crystal & space group & system & functional & result & lab value \\
\hline
Ta6Nb5Rh & Immm & - & DFT (r2SCAN) & shear modulus 56 GPa; Young's modulus 155 GPa & - \\
monoclinic Nb$_{2}$Se$_{2}$S & P2$_{1}$/m, #11 & - & DFT (r2SCAN) & mean surface energy of the equilibrium shape 0.36 J/m²; share of the equilibrium shape on its main form of face 64 %; flatness of the equilibrium shape 3.51; elongation of the equilibrium shape 1.03; sphericity of the equilibrium shape 0.68; formation energy of a 5 nm particle -1.023 eV per atom & - \\
FeRu & Pm-3m & (110) surface & DFT (r2SCAN) & work function 4.8 eV & - \\
ikunolite (Bi4S3) & R-3m & - & optB86b-vdW & density 7.83 g/cm³; energy above competing phases 31 meV/atom; states at Fermi level 0.16 per eV per atom & density = 7.97 g/cm³ (ikunolite, natural mineral, about 8% of S replaced by Se, X-ray cell) \\
Pr3Si2S8Br & C2/c & - & r2SCAN+rVV10 & volume 24 Å³ per atom & volume = 23.20 Å³/atom (diffraction) \\
spinel Y$_{2}$CdS$_{4}$ & Fd$\bar{3}$m, #227 & - & DFT (r2SCAN) & energy of formation -2.0 eV per atom & - \\
monoclinic CsCo$_{3}$O$_{6}$ & C2/m, #12 & - & DFT (r2SCAN) & net moment 0.0 μB per atom & - \\
SrPt2InGe & P4/nmm & (102) surface & DFT (r2SCAN) & surface energy 0.9 J/m² & - \\
orthorhombic Zr$_{4}$N & Cmce, #64 & N self-interstitial & DFT (r2SCAN) & binding energy of one added N atom 3.96 eV; volume that one added N atom takes up -0.2 Å³; change of the cell's net moment with one N atom added 0.00 μB & - \\
Ta3C2 & R-3m & no spin & DFT (r2SCAN) & density 14.78 g/cm³; cohesive energy 8.53 eV/atom; states at Fermi level 0.22 per eV per atom & - \\
Cu2MgSiSe4 & Pmn21 & gap: HSE06, wavelength: 589, thickness: 500 & r2SCAN+rVV10 & theoretical Kane energy of the transition across the least direct gap 1.28 eV & - \\
Ho2NiSb4 & P-4m2 & - & r2SCAN+rVV10 & elongation of the equilibrium shape 1; flatness of the equilibrium shape 1.083; share of the equilibrium shape on its main form of face 30 %; mean surface energy of the equilibrium shape 1.09 J/m²; formation energy of a 5 nm particle -0.643 eV per atom; sphericity of the equilibrium shape 0.97 & - \\